Computed values

Cd5ZnSSe5 (Cm), Au incorporated on the Cd sublattice (AuCd) (site 1 of 5), Au doping level: 10% by LDA (remark: doubtful) => total magnetic moment per cell 0.015 Bohr magnetons, largest local magnetic moment (spin contribution) 0.003 Bohr magnetons
Ga2AlN3 (P63mc), neutral N monovacancy (VN) (next to 3 Al and 1 Ga), supercell of 36 atoms by LDA => computed largest Eg near the Fermi energy 2.403 eV, computed energy separation between the highest filled and lowest empty states 0.000 eV [experiment: Ga2AlN3 (alloy, P63mc): band gap = 4.09 eV (film, photoluminescence peak)]
tetragonal magnesium dihydride by HSE06 => computed minimum direct energy gap 5.780 eV
Ga2TeSe (Cm), neutral Te vacancy (site 2 of 3), 36-atom cell, from the pure elements by PBE+D3(BJ) => E_f 2.28 eV
Ge3Si3N8 (R3), neutral N vacancy (next to 1 Ge and 2 Si), 28-atom cell by mBJ => computed energy separation between the highest filled and lowest empty states 1.598 eV
2H-SiC (P63mc), (10-10) surface, 16.0 Å film, hydrogen-capped by HSE06@PBE => computed minimum direct energy gap 3.921 eV [experiment: bulk SiC (cubic, F-43m): smallest direct gap = 6.0 eV (300 K)]
LaCoSi, slab cut parallel to the (100) plane, approximately 8 Å thick, indexed in the unit cell of the ordered structure by PBE => cell length a 4.045 Å, b 7.365 Å, mean nearest-neighbour distance 2.464 Å, z_max − z_min of the atomic positions 6.382 Å
KBiPb (Imma) by vdW-DF-cx => V/N 35.6 Å³/atom
Ti3SeS2(010) slab (Cm), 4.9 Å thick film by r²SCAN => WF 3.85 eV
GeCSi8 (P1) by SevenNet-l3i5 (machine-learned potential) => V/N 18.5 Å³/atom
D022 NbPd3(100) slab (I4/mmm), 3.9 Å thick film by PBEsol => mean nearest-neighbour distance 2.603 Å, film thickness t from the outermost nuclear positions 2.307 Å, shortest interatomic distance 2.565 Å
indium orthoniobate(001) slab (P2/c), 10.3 Å thick film by LDA => ionization potential 6.88 eV
titanium(III) oxybromide (Pmmn), atomically thin sheet, thickness of 2 layers by r2SCAN+rVV10 => near-Fermi-level density of states (DOS, window half-width ≈ 0.2 eV) 0.499 states/eV per atom
Fe2Ni, slab cut parallel to the (10-10) plane, parent-cubic {211} orientation, thickness of about 10 Å, with replacement of the outermost iron by manganese by LDA => net magnetic moment μ 2.17 μB/atom
Sn2GeSiO8 (Cmm2), (100) surface, 9.6 Å film by PBE => electron affinity χ 6.02 eV
AgCuAs2S2(100) slab (Pmn21), 7.8 Å thick film by r²SCAN (remark: doubtful: it includes the strain energy of another functional's geometry) => γ_surf 0.42 J/m^2